Simulation summary

Within HSE06 with spin-orbit coupling, SrBi₂O₆ (P-31m) is found to have a calculated band gap of 2.81 eV. In the lab, SrBi2O6 (P-31m) shows an optical gap of 2.0 eV (diffuse reflectance).
Within G0W0 with spin-orbit coupling, 2H-silver indium oxide is found to have a calculated band gap of 1.77 eV. As measured, AgInO2 (3-layer polytype, R-3m) has a band gap of 2.05 eV (powder, diffuse reflectance).
Within HSE06, BaHgS2 (Pmc21) is found to have a calculated band gap of 1.97 eV.
Within r2SCANh, CdAlSbSe (R3m) is found to have a calculated band gap of 1.38 eV.
Within HSE06, Ca2HgZnSe4 (I-42m) is found to have a calculated band gap of 2.01 eV.
Within GW (G₀W₀@r2SCAN), AlSiCN (P3m1) (start: r²SCAN) is found to have a calculated band gap of 4.93 eV.
V₃GaH₃ (Pm-3n) was studied in r2SCAN, where its calculated band gap equals 0.00 eV.
AgCuCdSiTeSe₃ (P1) was studied in HSE06, where its calculated band gap equals 1.26 eV.
KAg₂SbS₄ (I-42m) was studied in G0W0 with spin-orbit coupling, where its calculated band gap equals 1.37 eV.
Within r2SCAN, hafnium dioxide (Pca2₁) is found to have a calculated band gap of 4.94 eV. In experiments on HfO2 (monoclinic, P21/c), the band gap is 5.7 eV.
Fe2MoO4 (Imma) was studied in r2SCAN, where its calculated band gap equals 0.00 eV.
Ca₂BiCrO₆ (Cmc2₁) was studied in HSE06, where its calculated band gap equals 2.45 eV.
YTa₆₃N₆₄ (Fm-3m) was studied in PBEsol, where its calculated band gap equals 0.00 eV.
MgHfRh₂ (P4/mmm) was studied in r2SCAN, where its calculated band gap equals 0.00 eV.
Within an optimally tuned hybrid with spin-orbit coupling, Sr₃Hf₂O₇ (Ccce) is found to have a calculated band gap of 6.53 eV.
Within HSE06, MoS₇F₄₈ (Im-3m) is found to have a calculated band gap of 5.77 eV.
Within HSE06, Tb(CN₂)F (Cmcm) (remark: 4f levels left out) is found to have a calculated band gap of 4.09 eV.
Within HSE06, RbGd₂CuS₄ (Cmcm) is found to have a calculated band gap of 1.96 eV.
Dy2O3 (P-3m1) (start: r²SCAN) was studied in GW (G₀W₀@r2SCAN) (remark: 4f levels left out), where its calculated band gap equals 6.38 eV. In experiments on Dy2O3 (Ia-3), the band gap is 4.9 eV (optical edge).
Ca₄PtO₆ (R-3c) was studied in HSE06, where its calculated band gap equals 4.20 eV.
wurtzite GaN (P63mc) was studied in an optimally tuned hybrid with spin-orbit coupling, where its calculated band gap equals 3.48 eV. Experimentally, it has a band gap of 3.36 eV (hexagonal, 300 K).
Tl₂₃CuMg₄Cl₃₂ (Cmmm) was studied in HSEsol, where its calculated band gap equals 2.90 eV.
CuUF6 (R-3) was studied in HSE06, where its calculated band gap equals 1.01 eV.
RuMo₂Se₄ (P-1) was studied in DD-RSH-CAM with spin-orbit coupling, where its calculated band gap equals 0.78 eV. Experimentally, RuMo2Se4 (Chevrel phase, R-3) has a band gap of 1.3 eV.